First-principles data

Q: What does DFT-PBEsol give for HfNb2V3N6 (P3m1, no. 156)?
A: The computed band gap E_g is 0.00 eV.

Q: What does HSE06@PBE give for InBN2 (Pmma, no. 51)?
A: The computed band gap E_g is 1.40 eV.

Q: What does optB88-vdW give for 3R-MoS2 (pressure: 4 GPa)?
A: The computed band gap E_g is 0.67 eV.

Q: What does HSE06@PBE give for In2GaAlN4 (P3m1, no. 156) ((0001) in-plane biaxial strain of -0.5%)?
A: The computed band gap E_g is 1.50 eV.

Task: estimate the GW (G0W0 from PBE) result for SrAlS2F (P4/mmm, no. 123).
Answer: computed band gap E_g 1.83 eV

Task: estimate the DFT-PBE result for Pt2PdNiGe4 (Pm, no. 6) (-3% [001] uniaxial strain).
Answer: computed band gap E_g 0.00 eV

Q: What does RPBE give for BaPbHf2O6 (Cm)?
A: The computed band gap E_g is 3.78 eV.

Task: estimate the GW (G0W0 from PBE) result for CuAu-ordered Ga2AsP ((001) in-plane biaxial strain of +1%).
Answer: computed band gap E_g 1.15 eV
Measurements on unstrained GaP0.5As0.5 (alloy, F-43m) find a band gap of 2.05 eV.

Q: What does GFN1-xTB (tight binding) give for PbSi3CGe3 (R3m) (on the lattice of SnSi3CGe3)?
A: The computed band gap E_g is 0.00 eV.

Q: What does DFT-PBE give for In5NP3As (P1, no. 1) (ordered P1 structure)?
A: The computed band gap E_g is 0.00 eV.

Task: estimate the revPBE result for WMoN2 (P3m1, no. 156) ((10-10) biaxial strain, ε_∥ = +2%, ε_⊥ = 0).
Answer: computed band gap E_g 0.00 eV

Q: What does HSE06@PBE give for WMoTe4 (P-3m1, no. 164) (-2% [0001] uniaxial strain)?
A: The computed band gap E_g is 0.99 eV.

Task: estimate the GW (G0W0 from PBEsol) result for WMoS2Se2 (P3m1, no. 156).
Answer: computed band gap E_g 0.68 eV
Measurements on WMoS2Se2 (alloy, P63/mmc) find an optical gap of 1.74 eV (nanostructure, UV-Vis absorbance).

Q: What does HSE06@PBE give for WMoSe3Te (P3m1, no. 156)?
A: The computed band gap E_g is 1.07 eV.

Task: estimate the DFT (LDA) result for Janus SnSSe (P3m1, no. 156).
Answer: computed band gap E_g 0.59 eV
Experimentally, SnSSe (alloy, P-3m1) has a band gap of 1.59 eV (nanostructure, diffuse reflectance).

Q: What does PBE+D3(BJ) give for Ca3Ga2O5Cl2 (I4/mmm, no. 139) (-2% [110] uniaxial strain)?
A: The computed band gap E_g is 2.61 eV.